DFT results

crystal & symmetry & system & theory & volume [Å³/atom] & observed \\
\hline
HfWN2 & P-6m2 & -3% uniaxial strain along [1-100] & PET-OMat-S (machine-learned potential) & 11.0 & - \\
Sc$_{2}$YN$_{3}$ & Immm, #71 & - & DFT (PBE) & 12.6 & - \\
MgS & P63mc & - & PBE+D3 & 23.0 & MgS (Fm-3m): volume = 17.61 Å³/atom (diffraction) \\
WTiCGe & R3m & - & DFT (PBE) & 13.6 & - \\
Sr$_{2}$CaZr$_{3}$O$_{9}$ & Cmmm, #65 & - & SevenNet-0 (machine-learned potential) & 14.7 & - \\
ZnZrO2Se & P4/mmm & - & DFT (PBEsol) & 17.8 & - \\
In$_{2}$NP & P3m1, #156 & - & PET-OMat-S (machine-learned potential) & 21.0 & - \\
In$_{2}$Ga$_{2}$SeTe$_{3}$ & Fmm2, #42 & - & PET-OMAD-S (machine-learned potential) & 27.6 & - \\
PbSn & I-4m2, #119 & - & DFT (PBE) & 30.9 & - \\
Ni8GeSi3 & Imm2 & at 4 GPa & GFN1-xTB (tight binding) & 11.9 & - \\
HfTiC & R3m & +1.5% biaxial strain in the (10-10) plane & DFT (PBEsol) & 14.7 & - \\
ordered Hf$_{0.75}$Zr$_{0.25}$S$_{2}$ & P-42m, #111 & - & SevenNet-l3i5 (machine-learned potential) & 20.8 & - \\
K$_{2}$TiF$_{6}$ (potassium hexafluorotitanate) & P-3m1, #164 & - & r2SCAN meta-GGA & 14.4 & volume = 14.63 Å³/atom (diffraction) \\
PbGeCSe & R3m, #160 & - & rev-vdW-DF2 & 20.0 & - \\
L12 MnNi$_{3}$ & - & uniaxial strain ε = +1% along [111] & MACE-MPA-0 (machine-learned potential) & 11.5 & unstrained MnNi3 (Pm-3m): volume = 11.60 Å³/atom (diffraction) \\
ordered PtSn$_{0.5}$Si$_{0.5}$ & Pmn2$_{1}$, #31 & -1% equibiaxial strain in (001) & DFT (PBEsol) & 16.8 & - \\